{"formula": "Hg3Zn3Se3Te2S", "sg": "P31m", "case": "Al substituting for Zn, 1 in 9", "xc": "DFT (r2SCAN)", "theoretical largest energy gap near the Fermi level [eV]": 0.342, "theoretical occupied-unoccupied gap [eV]": 0.000}
{"formula": "trigonal Sn2GeSeTe2", "sg": "P3m1, #156", "xc": "DFT-PBE", "theoretical largest energy gap near the Fermi level [eV]": 0.252, "theoretical occupied-unoccupied gap [eV]": 0.252}
{"formula": "beta-gallium sesquioxide", "case": "substitutional Sn impurity at the Ga site (SnGa) (4-fold site), 12.5% Sn", "xc": "hybrid DFT (HSE06)", "remark": "doubtful: the moment doesn't fit the electron count, so bands are partly filled on this k-mesh", "theoretical largest energy gap near the Fermi level [eV]": 2.365, "theoretical occupied-unoccupied gap [eV]": 0.000, "total magnetic moment per cell [Bohr magnetons]": 0.750, "max. atomic spin moment ms [Bohr magnetons]": 0.230, "observed": "undoped Ga2O3 (C2/m): band gap 4.8 eV (approximate)"}
{"formula": "orthorhombic ordered In0.75Ga0.25P", "sg": "Amm2, #38", "xc": "PBE0@PBE", "theoretical largest energy gap near the Fermi level [eV]": 1.956, "theoretical occupied-unoccupied gap [eV]": 1.956, "observed": "In0.75Ga0.25P (P63mc): band gap 1.6 eV (nanostructure, 10 K, photoluminescence assigned to band-to-band emission)"}
{"formula": "orthorhombic ordered MoSe1.5Te0.5", "sg": "Pmn2_1, #31", "case": "neutral Se self-interstitial (Se(i)), 24-atom cell", "xc": "hybrid DFT (HSE06)", "remark": "doubtful: the cells may differ in a second way, such as a distortion that only some of them made, so their differences needn't come from the stated change", "theoretical largest energy gap near the Fermi level [eV]": 0.676, "theoretical occupied-unoccupied gap [eV]": 0.676, "observed": "MoSe1.5Te0.5 (alloy, P63/mmc): optical gap 1.42 eV (1 layer, photoluminescence peak)"}
{"formula": "rhombohedral GaAl3As3Bi", "sg": "R3m, #160", "case": "neutral Ga vacancy defect (VGa), 32-atom cell", "xc": "DFT (r2SCAN)", "remark": "doubtful: the moment doesn't fit the electron count, so bands are partly filled on this k-mesh", "theoretical largest energy gap near the Fermi level [eV]": 0.513, "theoretical occupied-unoccupied gap [eV]": 0.000}
{"formula": "monoclinic ordered In0.5Ga0.5AlO3", "sg": "Cm, #8", "case": "neutral O vacancy defect (VO) (next to 3 Al), 30-atom cell", "xc": "HSE06@PBE", "theoretical largest energy gap near the Fermi level [eV]": 2.544, "theoretical occupied-unoccupied gap [eV]": 2.083}
{"formula": "trigonal HfSiC2", "sg": "P3m1, #156", "xc": "hybrid DFT (HSE06)", "theoretical largest energy gap near the Fermi level [eV]": 1.529, "theoretical occupied-unoccupied gap [eV]": 1.529}
{"formula": "rhombohedral ordered Mg0.5Zn0.5Se", "sg": "R-3m, #166", "xc": "r²SCANh", "theoretical largest energy gap near the Fermi level [eV]": 1.418, "theoretical occupied-unoccupied gap [eV]": 1.418}
{"formula": "trigonal MgCdZnTe3", "sg": "P3m1, #156", "case": "neutral Te vacancy defect (VTe) (next to 4 Mg), 48-atom cell", "xc": "DFT (LDA)", "theoretical largest energy gap near the Fermi level [eV]": 0.785, "theoretical occupied-unoccupied gap [eV]": 0.785}
{"formula": "tetragonal ordered Cd0.5Zn0.5In2O4", "sg": "I-4m2, #119", "case": "substitutional Cl impurity at the O site (ClO) (next to 3 In and 1 Zn), 1 in 16", "xc": "DFT-PBE", "theoretical largest energy gap near the Fermi level [eV]": 0.764, "theoretical occupied-unoccupied gap [eV]": 0.000}
{"formula": "rhombohedral ordered AlP0.75As0.25", "sg": "R3m, #160", "case": "neutral As vacancy defect (VAs), 32-atom cell", "xc": "PBE0", "remark": "doubtful", "theoretical largest energy gap near the Fermi level [eV]": 0.886, "total magnetic moment per cell [Bohr magnetons]": 0.499, "max. atomic spin moment ms [Bohr magnetons]": 0.042}
{"formula": "B1 scandium(III) nitride", "xc": "DFT (r2SCAN)", "theoretical largest energy gap near the Fermi level [eV]": 0.331, "theoretical occupied-unoccupied gap [eV]": 0.331, "observed": "band gap 1.2 eV (rock salt, ARPES)"}
{"formula": "trigonal ordered In0.75Ga0.25Se0.75S0.25", "sg": "P3m1, #156", "case": "neutral S vacancy defect (VS), 32-atom cell", "xc": "DFT (LDA)", "theoretical largest energy gap near the Fermi level [eV]": 0.357, "theoretical occupied-unoccupied gap [eV]": 0.357}
{"formula": "rhombohedral chromic sulfide", "sg": "R-3, #148", "xc": "r²SCAN+rVV10", "theoretical largest energy gap near the Fermi level [eV]": 0.767, "theoretical occupied-unoccupied gap [eV]": 0.767, "observed": "band gap 0.98 eV (powder, UV-Vis absorption)"}
{"formula": "Al8P3As5", "sg": "Cm", "case": "neutral As vacancy (site 1 of 5), 32-atom cell", "xc": "HSEsol", "theoretical largest energy gap near the Fermi level [eV]": 0.598, "theoretical occupied-unoccupied gap [eV]": 0.000}
{"formula": "tetragonal ScSi2TaO8", "sg": "I-4m2, #119", "case": "neutral O vacancy defect (VO) (site 1 of 2), 36-atom cell", "xc": "DFT-PBE", "theoretical largest energy gap near the Fermi level [eV]": 1.935, "theoretical occupied-unoccupied gap [eV]": 1.935}
{"formula": "orthorhombic ordered Si0.5Ge0.5", "sg": "Imm2, #44", "case": "substitutional As impurity at the Ge site (AsGe), under -1.2% of biaxial strain in the (110) plane, 1 in 16", "xc": "mBJ", "theoretical largest energy gap near the Fermi level [eV]": 0.989, "theoretical occupied-unoccupied gap [eV]": 0.000, "observed": "Si0.5Ge0.5 (alloy, amorphous): optical gap 1.43 eV (film, hydrogenated a-Si,Ge:H, about 50 at.% Ge, magnetron sputtered, Tauc plot)"}
{"formula": "MgZn2O3", "sg": "R3", "case": "In substituting for Zn (site 2 of 2), 1 in 8", "xc": "MS2", "theoretical largest energy gap near the Fermi level [eV]": 1.029, "theoretical occupied-unoccupied gap [eV]": 0.000, "observed": "MgZn2O3 (alloy, P63mc): band gap 3.99 eV (film, optical transmission)"}
{"formula": "Al2PAs", "sg": "R3m", "xc": "DFT (r2SCAN)", "theoretical largest energy gap near the Fermi level [eV]": 1.683, "theoretical occupied-unoccupied gap [eV]": 1.683}
{"formula": "zinc-blende SnC", "sg": "F-43m", "case": "B substituting for C, 25% B", "xc": "PBE0", "remark": "doubtful", "theoretical largest energy gap near the Fermi level [eV]": 0.833, "total magnetic moment per cell [Bohr magnetons]": 0.111, "max. atomic spin moment ms [Bohr magnetons]": 0.019}
{"formula": "Li2ClI", "sg": "R-3m", "case": "neutral I-on-Cl antisite, 28-atom cell", "xc": "hybrid DFT (HSE06)", "theoretical largest energy gap near the Fermi level [eV]": 4.563, "theoretical occupied-unoccupied gap [eV]": 4.563}
{"formula": "WMo3Se6Te2", "sg": "P3m1", "case": "neutral W-on-Mo antisite (site 1 of 3), 36-atom cell", "xc": "rVV10", "theoretical largest energy gap near the Fermi level [eV]": 0.407, "theoretical occupied-unoccupied gap [eV]": 0.407}
{"formula": "trigonal AlB5N6", "sg": "P31m, #157", "xc": "WC", "theoretical largest energy gap near the Fermi level [eV]": 5.044, "theoretical occupied-unoccupied gap [eV]": 5.044}
{"formula": "MgHgS2", "sg": "R3m", "case": "Ga substituting for Mg, 1 in 7", "xc": "DFT (LDA)", "theoretical largest energy gap near the Fermi level [eV]": 0.544, "theoretical occupied-unoccupied gap [eV]": 0.000}
{"formula": "monoclinic ordered Cd0.2Zn0.8Se", "sg": "Cm, #8", "xc": "PBE+D3(BJ)", "theoretical largest energy gap near the Fermi level [eV]": 0.886, "theoretical occupied-unoccupied gap [eV]": 0.886, "observed": "Cd0.2Zn0.8Se (alloy, zincblende, F-43m): band gap 2.37 eV (film, 300 K, spectroscopic ellipsometry)"}
{"formula": "Mg2SnS3", "sg": "Immm", "case": "neutral S vacancy (site 2 of 2), 30-atom cell", "xc": "DFT (r2SCAN)", "theoretical largest energy gap near the Fermi level [eV]": 0.496, "theoretical occupied-unoccupied gap [eV]": 0.496}
{"formula": "monoclinic Al4GeO8", "sg": "C2/m, #12", "case": "neutral Al vacancy defect (VAl) (4-fold site), 26-atom cell", "xc": "DFT (r2SCAN)", "theoretical largest energy gap near the Fermi level [eV]": 3.467, "theoretical occupied-unoccupied gap [eV]": 0.594}
{"formula": "trigonal ordered In0.25Ga0.75Se0.75S0.25", "sg": "P3m1, #156", "case": "neutral Se vacancy defect (VSe) (site 3 of 3), 32-atom cell", "xc": "PBE+D3", "theoretical largest energy gap near the Fermi level [eV]": 0.307, "theoretical occupied-unoccupied gap [eV]": 0.307}
{"formula": "Mg2Cd3ZnTe6", "sg": "C222", "xc": "PBE+D3(BJ)", "theoretical largest energy gap near the Fermi level [eV]": 1.150, "theoretical occupied-unoccupied gap [eV]": 1.150}
{"formula": "monoclinic ordered Mg0.125Cd0.375Zn0.5O", "sg": "Cm, #8", "xc": "DFT (LDA)", "theoretical largest energy gap near the Fermi level [eV]": 0.443, "theoretical occupied-unoccupied gap [eV]": 0.443}
{"formula": "monoclinic GaAlO3", "sg": "Cm, #8", "xc": "HSE06+D3(BJ)-ATM", "theoretical largest energy gap near the Fermi level [eV]": 5.041, "theoretical occupied-unoccupied gap [eV]": 5.041, "observed": "GaAlO3 (alloy, R-3c): band gap 6.45 eV (film, XPS energy-loss onset)"}